DFT results

We ran DFT-PBEsol on a lithium substitutional on mercury (Li_Hg) (site 2 of 2) in cadmium mercury telluride (CdHgTe2) (P3m1, No. 156) (1 in 8) and found that its substitution energy E_sub is -0.79 eV. We ran PET-OMAD-S (machine-learned potential) on a neutral As vacancy (site 1 of 5) in InAl7PAs7 (Cm) (32-atom cell, from the pure elements) and found that its E_f is 3.64 eV. We ran revTPSS on a neutral Zr-on-Ba antisite (site 2 of 2) in Ba3Zr2TaO9 (P-3m1) (30-atom cell, from the pure elements) (remark: doubtful: it includes the strain energy of another functional's geometry) and found that its E_f is 3.83 eV. We ran MS-PBEl on Co8Fe4GeSi3 (P4/mmm, No. 123) (remark: doubtful: it includes the strain energy of another functional's geometry) and found that its formation energy per atom is -0.35 eV/atom. When a neutral H interstitial in In4GaP5 (I-4) (30-atom cell) is calculated with DFT-r2SCAN, the greatest distance moved by any host atom is 0.499 Å. We ran DFT-HSE06 on monoclinic O4PbSe and found that its calculated minimum vertical band gap is 5.203 eV. Experiment gives it a band gap of 4.3 eV (powder, diffuse reflectance). When a calcium substitutional on magnesium (Ca_Mg) in Ba-Mg-Ag compound Ba2MgAg7 (P-4m2, No. 115) (1 in 4) is calculated with DFT-r2SCAN, the substitution energy E_sub is -0.25 eV. We ran DFT-PBEsol on the (10-10) face of rubidium plutonium chloride (Rb2PuCl6) (P-3m1, No. 164) (12.5 Å film) and found that its E_vac − E_CBM is 4.84 eV. When calcium magnesium cobalt sulfide (Ca4MgCo3S8) (Fmm2, No. 42) is calculated with DFT-HSE06, the largest local spin magnetic moment μ_spin is 2.560 μB. We ran optB86b-vdW on the (0 0 1) face of S2Sc3Se (Immm, No. 71) (16.7 Å film) and found that its WF is 3.23 eV. When the (0 1 0) face of Mg3SSe2 (Cc, No. 9) (6.2 Å film) is calculated with DFT-r2SCAN, the calculated minimum vertical band gap is 3.397 eV. We ran DFT-r2SCAN on an oxygen substitutional on phosphorus (O_P) (site 2 of 3) in gallium aluminum phosphide (GaAl5P6) (P31m, No. 157) (1 in 18) and found that its calculated largest spacing between adjacent energy levels near the Fermi level is 1.242 eV and its calculated gap between the highest occupied and lowest unoccupied levels is 0.000 eV. We ran WC on a neutral Y-on-Sc antisite in YScAlInN4 (P2/m) (32-atom cell, from the pure elements) (remark: doubtful: it includes the strain energy of another functional's geometry) and found that its E_f is 0.77 eV. When yttrium rhenium nickel silicide (Y2Re3NiSi4) (P-4m2, No. 115) is calculated with DFT-r2SCAN, the average DOS within approximately ±0.4 eV of the Fermi level is 0.580 states/eV per atom. When a selenium substitutional on sulfur (Se_S) in CrKO8S2 (P-3, No. 147) (1 in 6) is calculated with DFT-HSE06, the unit-cell edge length a is 4.830 Å, the c is 8.298 Å, the average distance from the dopant site to its 4 nearest neighbors is 1.633 Å and the relative variation of the volume per atom is 1.865 %. We ran DFT-r2SCAN on the Hg-Sn-Bi compound HgSnBi2 (R-3m, No. 166) and found that its unit-cell edge length a is 4.404 Å, its c is 21.70 Å, its theoretical density is 10.08 g/cm3, its mean NN distance is 3.119 Å and its shortest interatomic distance is 3.119 Å. We ran MS2 on copper zinc oxide (CuZnO2) (P3m1, No. 156) (remark: doubtful: it includes the strain energy of another functional's geometry) and found that its formation energy per atom is -0.91 eV/atom. When the (10-10) surface of MnSe (P63mc) (3.6 Å film) is calculated with DFT-PBEsol (remark: not the ground state), the largest local spin magnetic moment μ_spin is 4.236 μB. We ran AM05 on BrCs2I5K4 (Amm2, No. 38) (remark: doubtful: it includes the strain energy of another functional's geometry) and found that its formation energy per atom is -1.57 eV/atom. When an indium substitutional on tin (In_Sn) in L21 Ru2SnZr (1 in 8) is calculated with r²SCAN+SOC, the substitution energy E_sub is 0.43 eV. We ran HISS on the (0 1 0) face of BrN3Pb (Pnma, No. 62) (4.2 Å film) and found that its ionisation energy is 7.29 eV. We ran HISS on the (0 1 0) face of yttrium bismuth telluride (Y6Bi5Te) (C2/m, No. 12) (19.8 Å film) and found that its WF is 3.64 eV. We ran DD-PBE0 on barium calcium titanium hydride (BaCa2Ti2H14) (I4/mmm, No. 139) and found that its calculated largest spacing between adjacent energy levels near the Fermi level is 2.766 eV and its calculated gap between the highest occupied and lowest unoccupied levels is 2.766 eV. When B3Cd5ClO9 (Cm, No. 8) is calculated with DFT-PBEsol, the calculated largest spacing between adjacent energy levels near the Fermi level is 1.867 eV and the calculated gap between the highest occupied and lowest unoccupied levels is 1.867 eV. When NiOS (P4/nmm, No. 129) is calculated with MACE-MPA-0 (machine-learned potential), the average volume per atom is 14.4 Å3/atom. We ran DFT-PBEsol on Cd2OSe (Cmc2_1, No. 36) and found that its average volume per atom is 19.9 Å3/atom. When barium tin phosphide (Ba4SnP) (P4/mmm, No. 123) is calculated with DFT-r2SCAN, the average DOS within approximately ±0.4 eV of the Fermi level is 0.498 states/eV per atom. When the (10-10) face of lithium osmium fluoride (LiOsF6) (R-3, No. 148) (4.6 Å film) is calculated with DFT-PBEsol, the largest local spin magnetic moment μ_spin is 1.582 μB. We ran HISS on the (11-20) face of cesium gallium bismuth hydride (CsGaBiH) (P3m1, No. 156) (9.1 Å film) and found that its E_vac − E_CBM is 2.37 eV. When the (001) surface of CdTe (Pnma) (15.3 Å film) is calculated with SevenNet-0 (machine-learned potential), the surface energy per unit area is 0.12 J/m2. We ran DFT (LDA) on a neutral vacancy on the iron sublattice (V_Fe) in rubidium iron telluride (RbFe2Te3) (Cmcm, No. 63) (24-atom cell) and found that its average DOS within approximately ±0.4 eV of the Fermi level is 0.621 states/eV per atom, its spin polarization near EF is 5.18 %, its total spin magnetic moment of the cell is 3.522 μB and its largest local spin magnetic moment μ_spin is 2.490 μB. When magnesium cadmium zinc selenide (Mg2CdZnSe4) (I-42m, No. 121) is calculated with DFT-HSE06, the calculated band-gap energy is 2.64 eV.